We ran r²SCAN+D4 on trigonal InGaAs2 in P3m1 (remark: doubtful: it includes the strain energy of another functional's geometry) and found that its ΔEf is -0.35 eV/atom. When PtF4 in Fdd2 is calculated with SevenNet-l3i5+D3(BJ) (machine-learned potential), the ΔEf is -1.22 eV/atom. Experimentally, it has a formation enthalpy of -681.2 kJ/mol (at 298 K, by solution calorimetry). When monoclinic K2TlLi3I3Br3 in Cm is calculated with DFT-PBEsol, the ΔEf is -1.44 eV/atom. When tetragonal PbHg2Sn2S5 in I4/mmm is calculated with PET-OMat-S (machine-learned potential) (remark: doubtful: the cell's symmetry or starting geometry may have kept it from a lower structure), the ΔEf is -0.26 eV/atom. We ran DFT-PBE on rhombohedral ZnInAlS4 in R3m and found that its ΔEf is -0.73 eV/atom. We ran r²SCAN+rVV10 on a sheet of Sb4Se3Te3 in P2/m (1 layer) and found that its ΔEf is -0.13 eV/atom. We ran PBE+D3 on a 2D slab of In3Sb3SeS5Te3 (remark: doubtful: it includes the strain energy of another functional's geometry) and found that its ΔEf is -0.34 eV/atom. When monoclinic NbWS2Se2 in Cm is calculated with PBE+D3(BJ), the ΔEf is -0.88 eV/atom.